GGA-PBEsol gives rhombohedral antimony (-2% biaxial strain in the (0001) plane) (remark: doubtful) a density of states within about 0.2 eV of the Fermi energy of 0.163 states/eV per atom.
GGA-PBEsol predicts that thiospinel nickel cobalt sulfide (-2.4% biaxial strain in the (110) plane) has a calculated Eg of 0.00 eV. Experiment gives unstrained NiCo2S4 (spinel, Fd-3m) a band gap of 0 eV (metallic, no gap).
GGA-PBEsol predicts that NbFeSn2O6 [P4/mmm, No. 123] (at 3 GPa) has a density of states within about 0.2 eV of the Fermi energy of 0.338 states/eV per atom, a spin polarization near EF of -65.02 % and a largest atomic spin magnetic moment of 2.222 μ_B.
AM05 gives chromium mononitride [P-6m2, No. 187] (+2.4% biaxial strain in the (11-20) plane) a volume per atom of 8.1 Å^3/atom. In experiments on unstrained CrN (Fm-3m), the volume is 8.92 Å³/atom (diffraction).
GGA-PBE predicts that CuCo2 [P4/mmm, No. 123] (remark: doubtful: the cell is unstable against strain in DFT) has a C11 of 224.9 GPa, a C12 of 12.80 GPa, a C13 of 120.9 GPa, a C33 of 192.4 GPa and a C44 of 77.70 GPa.
PBE+D3(BJ) predicts that BiAl2PO8 [P222, No. 16] has an electron band mass of 0.92 mₑ.
GGA-PBEsol predicts that a two-dimensional structure of Sn3GeSSe7 (+2% biaxial strain in its plane) has a mean nearest-neighbour (NN) spacing of 2.629 angstrom, a vertical height h between the lowest and highest atoms of 3.243 angstrom, a shortest S–X distance (X in the first shell) of 2.425 angstrom and a distance from sulfur to the furthest atom in its first coordination sphere of 2.618 angstrom.
WC predicts that MoSiC2 [P63mc, No. 186] has a density of states within about 0.2 eV of the Fermi energy of 0.446 states/eV per atom.